BaLu3O4N (space group Cmc21) by PBE -> volume 15 Å³/atom
Li$_{2}$Cu$_{2}$O$_{3}$ (space group Immm) by HSE06 -> volume 11 Å³/atom
LiCuS (space group Cmme) by r²SCAN+rVV10 -> volume 17 Å³/atom
TlIF$_{6}$ (space group P1) by r2SCAN -> volume 18 Å³/atom
Dion–Jacobson layered perovskite RbLaNb$_{2}$O$_{7}$ (space group P4/mmm) by r2SCAN -> volume 15 Å³/atom
CoMnO$_{3}$ (space group R$\bar{3}$) by r2SCAN -> volume 9 Å³/atom
UCoIr$_{5}$Zn (space group P4/mmm) by PBE -> volume 15 Å³/atom
Er2ZrS5 (space group Pnma) by r2SCAN -> volume 20 Å³/atom
GdThO$_{2}$N (space group P$\bar{3}$m1) by r²SCAN+rVV10 -> volume 15 Å³/atom
MnOs$_{2}$O$_{6}$ (space group P321) by r2SCAN -> volume 11 Å³/atom
Ni$_{8}$Os$_{6}$Be$_{15}$ (space group Fm$\bar{3}$m), nonmagnetic calculation by r2SCAN -> volume 9 Å³/atom
BiGa(BO$_{3}$)$_{2}$ (space group R$\bar{3}$) by r2SCAN -> volume 11 Å³/atom
Ca$_{3}$B$_{2}$N$_{4}$ (space group Immm) by r²SCANh -> volume 14 Å³/atom
Ir$_{3}$Sb$_{2}$Te$_{4}$ (space group P2$_{1}$/c) by r²SCAN+rVV10 -> volume 23 Å³/atom
MnFe$_{2}$O$_{4}$ (space group I$\bar{4}$2d) by r²SCAN+U -> volume 13 Å³/atom; vs experimental value: MnFe2O4 (Fd-3m): volume 10.96 Å³/atom (diffraction)
CsHg$_{4}$Cl$_{5}$ (space group P4/nmm) by r²SCAN+rVV10 -> volume 29 Å³/atom
BaSiB$_{2}$O$_{6}$ (space group P2$_{1}$2$_{1}$2$_{1}$) by r2SCAN -> volume 12 Å³/atom
CaNiSn (space group P2$_{1}$3) by r2SCAN -> volume 24 Å³/atom
Lu$_{2}$Mn$_{3}$Rh (space group Cmcm) by r2SCAN -> volume 18 Å³/atom
Na$_{2}$Sr$_{2}$W$_{3}$O$_{12}$ (space group P1) by HSE06 -> volume 16 Å³/atom
Y4Si2BrCl3 (space group P3m1) by HSEsol -> volume 27 Å³/atom
Ni$_{2}$BeZn (space group Fm$\bar{3}$m) by r2SCAN -> volume 10 Å³/atom
LaTl (space group P4/mmm) by r2SCAN -> volume 31 Å³/atom; vs experimental value: LaTl (Pm-3m): volume 30.49 Å³/atom (diffraction)
FeAl$_{3}$O$_{6}$ (space group R3) by r²SCAN+U -> volume 9 Å³/atom